Calculated properties

Formula & Symmetry & Case & Theory & Result & expt. \\
\hline
PdRh2 & I4/mmm & - & PBEsol & elastic Debye temperature θ$_{D}$ 427.8 K & - \\
Ge$_{2}$Si$_{3}$C$_{2}$ & R3m & 6 GPa & HSE06 & mean atomic volume 14 Å^3/atom & - \\
Sr$_{2}$Lu$_{2}$AgAuS$_{6}$ & Amm2 & - & PBEsol+D3 & mean atomic volume 21 Å^3/atom & - \\
MgZn$_{2}$S$_{2}$Se & P3m1 & (0001) biaxial strain, ε = -0.5% & PET-OMat-S (machine-learned potential) & Tr(κ$_{L}$)/3 at 300 K 12.24 W/mK; lattice contribution to the thermal conductivity normal to the c axis at 300 K 13.66 W/mK; lattice thermal conductivity in the c direction at 300 K 9.421 W/mK; average κ$_{L}$ at 300 K (isotopically pure) 12.82 W/mK & - \\
CuO (copper oxide) & P3$_{2}$21 & - & HSE06+D3(BJ) & mean atomic volume 9 Å^3/atom & CuO (C2/c): volume 10.13 Å³/atom (diffraction) \\
full-Heusler FeCo$_{2}$Ga & - & (001) biaxial strain, ε = +2.4% & HSE06 & theoretical E$_{gap}$ 0.0 eV & unstrained FeCo2Ga (Fm-3m): band gap 0 eV (metallic, no gap) \\
Nb-V-Pd compound NbVPd$_{2}$ & P4/mmm & - & r²SCAN+SOC & DOS near E$_{F}$ (about ±0.2 eV) 0.863 states/eV per atom & - \\
RbRhO2 & R-3m & - & PBEsol & elastic stiffness constant C$_{33}$ 189.2 GPa; elastic stiffness constant C$_{44}$ 58.04 GPa; Poisson's ratio from the Hill-averaged bulk and shear moduli 0.260; longitudinal wave velocity of the polycrystalline aggregate 5.716 km/s; transverse wave speed c$_{T}$ in a polycrystalline solid 3.254 km/s; elastic Debye temperature θ$_{D}$ 455.5 K & - \\